Simulation summary

[r²SCAN+rVV10 with HSE06 band edges] Te2SeO7 in Pmn2_1, point defect C_O, site 2a at 0 0.66 0.56 (remark: further charges may be stable): unpaired-electron count n_unp at a net charge of +2 = 0.00, unpaired-electron count n_unp at a net charge of 0 = 0.00, unpaired-electron count n_unp at a net charge of -1 = 1, unpaired-electron count n_unp at a net charge of -2 = 0.00
[r2SCAN meta-GGA] SrCuF4 in I4/mcm: net magnetic moment μ = 0.00 μB per atom
[r²SCAN+rVV10] Mo0.75Nb0.25Se2 in R3m, random alloy: E_f = -0.81 eV atom⁻¹
[r2SCAN meta-GGA] TbRuB2 in Pnma, (001) surface, ending in Ru over Tb: surface energy σ = 2.46 J/m^2
[r²SCAN with HSE06 band edges] Sr4Cu2O7 in P2_1/c, point defect Cu_i (remark: further charges may be stable): ZPL energy for electron capture by the +3 charge state = 1.78 eV, Franck–Condon relaxation energy on electron trapping by the +3 charge state = 0.59 eV, average phonon energy for electron capture in charge state +3 = 28 meV, lower bound on the electron–phonon coupling strength (Huang–Rhys S) for electron capture at defect charge +3 = 21.1, classical nonradiative multiphonon (NMP) barrier for electron capture in charge state +3 = 0.59 eV, peak photon energy emitted if electron capture by the +3 charge state is radiative = 1.19 eV
[HSE06 hybrid DFT] AgInxGa1−xSe2 (x = 0.5) in I-42d, random alloy: calculated band gap with SOC = 1.11 eV, calculated bowing parameter b of the energy gap = 0.14 eV; vs measured: undoped AgIn0.5Ga0.5Se2 (alloy, I-42d): band gap 1.4 eV (optical transmission edge)
[HSE06 hybrid DFT] zinc-blende AlAs in F-43m, Al vacancy (remark: v_Al(+1) can rearrange into a lower defect; v_Al can rearrange into a lower defect): E(+1/0) - E_VBM = 0.08 eV, E_CBM - E(+1/0) = 2.01 eV
[r²SCAN with HSE06 band edges] ZnBe2S3 in Fdd2, point defect Be_i: E(−1/−2) - E_VBM = 3.59 eV, E_CBM - E(−1/−2) = 0.51 eV